DFT results

InGaSe2 in R3m, +4.5% uniaxial deformation along [1-100], cell otherwise fixed by DFT (LDA) (remark: without LO-TO splitting) → ω_max(Γ) 261 cm^-1
Ge3Si in R3m, +2.4% shear strain between [0001] and [11-20] by DFT-PBEsol (remark: without LO-TO splitting) → ω_max(Γ) 398 cm^-1
tausonite (SrTiO3), biaxially strained by +4.5% in the (001) plane, cell otherwise fixed by r2SCAN+D3(BJ) (remark: without LO-TO splitting) → ω_max(Γ) 491 cm^-1 [observed: unstrained SrTiO3 (cubic perovskite, Pm-3m): highest zone-centre phonon 544 cm⁻¹ (single crystal, 300 K, infrared ellipsometry)]
wurtzite GaAs in P63mc by DFT (LDA) (remark: without LO-TO splitting) → ω_max(Γ) 274 cm^-1 [observed: GaAs (P63mc): highest zone-centre phonon 267 cm⁻¹ (nanostructure, Raman scattering at room temperature)]
PtAs2 in C2/c, keeping the NiAs2 lattice by DFT (LDA) (remark: without LO-TO splitting) → ω_max(Γ) 364 cm^-1
Ti8Si5Ge3 in Cm by MACE-MPA-0 (machine-learned potential) (remark: without LO-TO splitting) → ω_max(Γ) 392 cm^-1
Ta3CP2 in Amm2 by MACE-MPA-0 (machine-learned potential) (remark: doubtful: it relaxed to a cell whose proportions differ from the given one's by over 8%; without LO-TO splitting) → ω_max(Γ) 482 cm^-1
Li2CdPd in Fm-3m, keeping the Li2CdPb lattice by PET-OMat-S (machine-learned potential) (remark: without LO-TO splitting) → ω_max(Γ) 257 cm^-1
GeSiO4 in Cmmm, +2% [010] uniaxial strain by PET-MAD-S 1.6 (machine-learned potential) (remark: without LO-TO splitting) → ω_max(Γ) 870 cm^-1
SrAu5 in P6/mmm, +1.5% uniaxial strain along [0001] by DFT (LDA) (remark: without LO-TO splitting) → ω_max(Γ) 210 cm^-1
Pb2ZrSnO6 in P4/mmm by SevenNet-l3i5 (machine-learned potential) (remark: without LO-TO splitting) → ω_max(Γ) 760 cm^-1
YSc in P-6m2, (0001) plane strained biaxially by -1.2% by DFT-PBEsol (remark: without LO-TO splitting) → ω_max(Γ) 187 cm^-1
ZrN in P63/mmc, +1% uniaxial deformation along [0001], cell otherwise fixed by DFT-r2SCAN (remark: without LO-TO splitting) → ω_max(Γ) 452 cm^-1
GeSi3 in P2/m by DFT-PBE (remark: without LO-TO splitting) → ω_max(Γ) 487 cm^-1 [observed: Si0.75Ge0.25 (diamond-type random alloy, Fd-3m): highest zone-centre phonon 502 cm⁻¹ (film, 300 K, Raman scattering)]
wurtzite MgO in P63mc, +2.4% uniaxial strain along [0001] by rigid-ion Morse (force field) (remark: without LO-TO splitting) → ω_max(Γ) 612 cm^-1 [observed: unstrained MgO (rocksalt, Fm-3m): highest zone-centre phonon 396 cm⁻¹ (single crystal, 300 K, infrared spectroscopic ellipsometry)]
diamond-cubic Ge in Fd-3m by DFT-PBEsol (remark: without LO-TO splitting) → ω_max(Γ) 289 cm^-1 [observed: highest zone-centre phonon 301 cm⁻¹ (diamond type, Raman scattering)]
CoRuNi2 in C2/m by PET-OMat-S (machine-learned potential) (remark: without LO-TO splitting) → ω_max(Γ) 263 cm^-1
gamma-GaSe in R3m, biaxially strained by +2.4% in the (0001) plane, cell otherwise fixed by r2SCAN+D3(BJ) (remark: without LO-TO splitting) → ω_max(Γ) 300 cm^-1 [observed: unstrained GaSe (γ, R3m): highest zone-centre phonon 307.4 cm⁻¹ (single crystal, 298 K, A1 mode, Raman scattering)]
Zn2SSe in P3m1, (0001) plane strained biaxially by +1% by DFT-PBEsol (remark: without LO-TO splitting) → ω_max(Γ) 299 cm^-1
PbSnTe2 in P4/mmm, +1.5% uniaxial deformation along [100], cell otherwise fixed by DFT-PBEsol (remark: without LO-TO splitting) → ω_max(Γ) 86 cm^-1 [observed: unstrained Pb0.5Sn0.5Te (alloy, cubic rocksalt, Fm-3m): highest zone-centre phonon 29.04 cm⁻¹ (5 K, inelastic neutron scattering)]
ScInAlN3 in P3m1 by DFT (LDA) (remark: without LO-TO splitting) → ω_max(Γ) 677 cm^-1
MoSeTe in P63mc, -0.5% biaxial strain in the (0001) plane by PBE+D3(BJ) (remark: without LO-TO splitting) → ω_max(Γ) 322 cm^-1
WC-type NbN, biaxially strained by +1% in the (0001) plane, cell otherwise fixed by DFT-r2SCAN (remark: without LO-TO splitting) → ω_max(Γ) 516 cm^-1
TiMo3 in Cmmm by SevenNet-l3i5 (machine-learned potential) (remark: without LO-TO splitting) → ω_max(Γ) 230 cm^-1
PbSiC2 in R3m by BLYP (remark: without LO-TO splitting) → ω_max(Γ) 768 cm^-1
B3AsSb2 in I-4m2 by MACE-MPA-0 (machine-learned potential) (remark: without LO-TO splitting) → ω_max(Γ) 465 cm^-1
ScTlSe2 in R-3m, -1.2% [0001] uniaxial strain by DFT-PBE (remark: without LO-TO splitting) → ω_max(Γ) 255 cm^-1
rock-salt LiCl in Fm-3m by PET-OMAD-S (machine-learned potential) (remark: without LO-TO splitting) → ω_max(Γ) 198 cm^-1 [observed: LiCl (Fm-3m): highest zone-centre phonon 201 cm⁻¹ (film, far-infrared transmission)]
InGa2AlP4 in Amm2, -1% biaxial strain in the (100) plane by DFT-PBEsol (remark: without LO-TO splitting) → ω_max(Γ) 422 cm^-1
In2PSb in R3m by DFT-PBE (remark: without LO-TO splitting) → ω_max(Γ) 282 cm^-1
rock-salt NbC, (001) plane strained biaxially by -2.4% by MEAM (force field) (remark: without LO-TO splitting) → ω_max(Γ) 565 cm^-1 [observed: unstrained NbC (Fm-3m): zone-centre TO phonon 567 cm⁻¹ (zone-centre optical mode, TO and LO not distinguished)]
MnZnO2 in I41/amd by MACE-MPA-0 (machine-learned potential) (remark: without LO-TO splitting) → ω_max(Γ) 406 cm^-1